Within r2SCAN+D3(BJ)-ATM, CdSbSe2Cl (C2/m, monoclinic) (remark: doubtful) is found to have a harmonic average of the effective mass of holes over crystal directions of 0.879 m_0.
FePtO4 (Imm2) was studied in PBEsol, where its density of electronic states g(E) within roughly 0.4 eV on either side of the Fermi level equals 0.445 states/eV per atom and its maximum site-projected spin moment equals 1.321 Bohr magnetons.
Within PBEsol, HfRhIn5 (P4/mmm) (remark: without LO-TO splitting) is found to have a maximum zone-center phonon frequency (no LO-TO splitting) of 205 cm⁻¹.
Within EAM (force field), Ag8Fe (I4/mmm, tetragonal) is found to have an elastic stiffness coefficient c44 of 54.88 GPa, a Poisson's ratio from the Hill-averaged bulk and shear moduli of 0.355, an aggregate compressional wave velocity V_P of 4.025 km/s, a polycrystalline shear wave velocity of 1.910 km/s and a Debye temperature derived from elastic moduli of 250.8 K.
InAgSr6 (I4/mmm, tetragonal) (uniaxial strain ε = -1.5% along [110]) was studied in r2SCAN, where its average lateral strain equals 0.452 %.
δ-tungsten mononitride (P-6m2, hexagonal) (uniaxial strain ε = +4.5% along [0001]) was studied in HSE06, where its computed electronic band gap equals 0.00 eV.
Experiment gives unstrained S (Fddd) a volume of 25.78 Å³/atom (diffraction). sulfur (P3221, trigonal) (+4.5% (11-20) biaxial strain) was studied in r2SCAN+D3(BJ), where its volume equals 25.3 Å3/atom.
Pb2TiCaO6 (P4mm, tetragonal) (+1.5% (001) biaxial strain) was studied in r2SCAN, where its strain energy equals 1.986 meV/atom and its average in-plane stress (tensile positive) equals 1.398 GPa.
Ga2Se3 (Pnma) was studied in r2SCAN+rVV10, where its median optical excitation energy equals 5.439 eV.
Within PBEsol, L21 Co2MnSi (+0.8% (001) biaxial strain) is found to have a density ρ of 7.711 g/cm³, a nearest-neighbor distance averaged over all atoms of 2.413 Å, a shortest Si–X distance (X in the first shell) of 2.413 Å, a maximum first-shell bond length around silicon of 2.413 Å and a perpendicular strain ε_⊥ along the (001) normal of -0.900 %.
Sn3Pb4S6Se (Cm, monoclinic) (uniaxial strain ε = +2% along [010]) was studied in HSE06, where its computed lowest direct band-gap energy E_dir equals 0.485 eV, its strain energy equals 1.923 meV/atom and its uniaxial stress (+ tensile, − compressive) equals 1.201 GPa.
SiSn (P3m1, trigonal) (-0.75% (0001) biaxial strain) was studied in r2SCAN, where its electron effective mass equals 0.26 m_0.
Within PBEsol+DMFT, Ga5CoFe4 (P4/mmm, tetragonal) (-1% (001) biaxial strain) is found to have a computed electronic band gap of 0.00 eV.
Within r2SCAN, In2Te (Fmm2, orthorhombic) is found to have a density of electronic states g(E) within roughly 0.2 eV on either side of the Fermi level of 0.285 states/eV per atom and an average v_F of 6.968 10⁵ m/s.
Within MS-B86bl, NaInO2 (R-3m) (-2.4% uniaxial strain along [1-100]) is found to have a strain energy of 4.631 meV/atom and a uniaxial stress (+ tensile, − compressive) of -4.507 GPa.
Y2STeH2 (P-3m1) was studied in r2SCAN, where its formation energy from the elements equals -1.54 eV per atom.
Within mTASK, Al5InNAs5 (Pmm2, orthorhombic) is found to have a harmonic average of the effective mass of holes over crystal directions of 0.385 m_0.
Within rev-vdW-DF2, NbSn4S8Se2 (C2/m) is found to have a formation energy from the elements of -0.57 eV per atom.
Within r2SCAN+rVV10, BaFeS2O8 (P-3m1) is found to have a magnetic moment per atom of 0.33 μB per atom.
Within r2SCAN+rVV10, Mo2Ta4C3 (P3m1, trigonal) is found to have a formation energy from the elements of -0.54 eV per atom.
Sn2Mg4STe5 (P3m1, trigonal) was studied in TM (remark: doubtful: it includes the strain energy of another functional's geometry), where its formation energy from the elements equals -0.70 eV per atom.
Within r2SCAN+rVV10, C9H5N (P-1) (at 4 GPa) is found to have a computed electronic band gap of 2.91 eV.
C10H6Te2 (P-1, triclinic) (-3.6% (001) biaxial strain) was studied in r2SCAN+D4+SOC, where its electron effective mass equals 1.61 m_0.
Experiment gives Fe2TeO6 (P42/mnm) an ordered moment of 4.19 μB (powder, for Fe, 4.2 K, neutron diffraction). iron tellurate (P42/mnm, tetragonal) was studied in r2SCAN, where its maximum site-projected spin moment equals 4.174 Bohr magnetons.
Within r2SCAN+rVV10, GeTiS2Te2 (P-3m1) is found to have a volume of 23.2 Å3/atom.
Within PET-OMat-S (machine-learned potential), HgCd2MgSTe3 (Pm, monoclinic) is found to have a volume of 33.3 Å3/atom.
NiVGe (P-6m2, hexagonal) (+1.5% [0001]/[1-100] shear strain) was studied in r2SCAN, where its 589 nm reflectivity equals 47.43 %, its index of refraction at 589 nm equals 3.554, its extinction coefficient κ (λ = 589 nm) equals 2.511, its index of refraction at 193 nm equals 1.873 and its extinction coefficient κ (λ = 193 nm) equals 2.150.
Within MACE-MPA-0 (machine-learned potential), Sr2NiAuAl4 (Amm2) is found to have a volume of 22.0 Å3/atom.
Within r2SCAN, Pt3Sc2Ca (P4/mmm, tetragonal) (uniaxial strain ε = +1.5% along [001]) is found to have an average lateral strain of -0.530 %.
When unstrained NiGe (Pnma) is measured, the volume is 13.40 Å³/atom (diffraction). nickel germanide (P213, cubic) (uniaxial strain ε = -1% along [111]) was studied in PBEsol, where its volume equals 12.6 Å3/atom.
Ga6InP4Sb3 (Cm, monoclinic) was studied in r2SCAN, where its unit-cell edge length a equals 13.66 Å, its length of lattice vector b equals 4.091 Å, its unit-cell parameter c equals 12.25 Å, its density ρ equals 4.983 g/cm³, its nearest-neighbor distance averaged over all atoms equals 2.436 Å and its angle β between the conventional lattice vectors a and c equals 95.50 deg.
Within LDA, SnNbHf2S8 (P2/m, monoclinic) (under uniaxial strain of +2% in the [001] direction, other dimensions fixed) is found to have a density of electronic states g(E) within roughly 0.4 eV on either side of the Fermi level of 0.278 states/eV per atom.